Computed values

| Crystal | Space group | System | Theory | Remark | Result | measured |
|---|---|---|---|---|---|---|
| tetragonal InScYN3(110) surface | I4mm, tetragonal | 9.4 Å thick | DFT (LDA) | doubtful: it includes the strain energy of another functional's geometry | specific surface energy 1.16 J m-2 | - |
| rhombohedral VZrC2 | R-3m, rhombohedral | Ta substituting for vanadium (Ta_V), 1 out of 7 | DFT-PBEsol | - | N(E) within ~0.4 eV of EF 0.402 states/eV per atom | - |
| rhombohedral Bi2MnTe4 | R-3m, rhombohedral | 2D form, 1-layer slab | DFT (LDA) | - | conduction band minimum below the vacuum level 4.36 eV | - |
| monoclinic In5PAs4 | Cm, monoclinic | neutral antisite P on the In sublattice (P_In) (site 3 of 5), 30-atom cell, chemical potentials of the pure elements | DFT-r2SCAN | doubtful | energy of formation 2.60 eV | - |
| monoclinic In2Bi2As3Br3 | Cm, monoclinic | 2D form, 1-layer slab | PET-OMAD-S+D3(BJ) (machine-learned potential) | - | E_f -0.28 eV per atom | - |
| hexagonal NbTaN2 | P-6m2, hexagonal | neutral Ta vacancy (V_Ta), 36-atom simulation cell | DFT-PBEsol | - | N(E) within ~0.4 eV of EF 0.237 states/eV per atom | - |
| tetragonal TlNi2S2 | I4/mmm, tetragonal | Fe substituting for Ni (Fe_Ni), 1 out of 10 | rSCAN | - | N(E) within ~0.4 eV of EF 0.818 states/eV per atom; electron spin polarization in an energy window around EF 10.49 %; total magnetic moment per cell 0.891 Bohr magnetons; largest single-site spin moment (m_max) 2.765 Bohr magnetons | - |
| monoclinic In2MgSb(010) surface | Cm, monoclinic | 6.2 Å thick | DFT-PBEsol | - | calculated bandgap 0.00 eV | - |
| 2H-Si(0001) surface | - | slab thickness 15.9 Å, H-passivated | WC | - | conduction band minimum below the vacuum level 3.91 eV | - |
| monoclinic AlIn4P4As | Cm, monoclinic | neutral antisite P on the In sublattice (P_In) (site 4 of 4), 30-atom cell, chemical potentials of the pure elements | MACE-MPA-0 (machine-learned potential) | - | energy of formation 1.60 eV | - |
| Si5Ge2Sn3 | Cm | Sb substituting for Si (site 5 of 5), 20% Sb | DFT-PBEsol | - | N(E) within ~0.4 eV of EF 0.304 states/eV per atom | - |
| cubic Co2SiO4 | Fd-3m, cubic | neutral antisite Si on the Co sublattice (Si_Co), 28-atom cell, chemical potentials of the pure elements | vdW-DF-C09 | doubtful: it includes the strain energy of another functional's geometry | energy of formation -1.55 eV | - |
| rhombohedral GeSb2Se4 | R3m, rhombohedral | 2D form, N = 2 layers | r2SCAN+rVV10 | doubtful | work function Φ 5.81 eV | - |
| HfTiO4 | P21/m | - | revTPSS | doubtful: it includes the strain energy of another functional's geometry | E_f -3.23 eV per atom | HfTiO4 (orthorhombic alpha-PbO2 type, disordered, Pbcn): formation enthalpy -2034 kJ/mol (powder, 298 K, oxide-melt solution calorimetry with tabulated oxide enthalpies) |
| orthorhombic WGeSi | Cmcm, orthorhombic | As substituting for Si (As_Si), 1 out of 12 | DFT-PBEsol | doubtful: it includes the strain energy of another functional's geometry | substitution energy E_sub 0.98 eV | - |
| MgZnO2 | R3m | (11-20) surface, 6.5 Å film | SevenNet-l3i5 (machine-learned potential) | - | specific surface energy 1.08 J m-2 | - |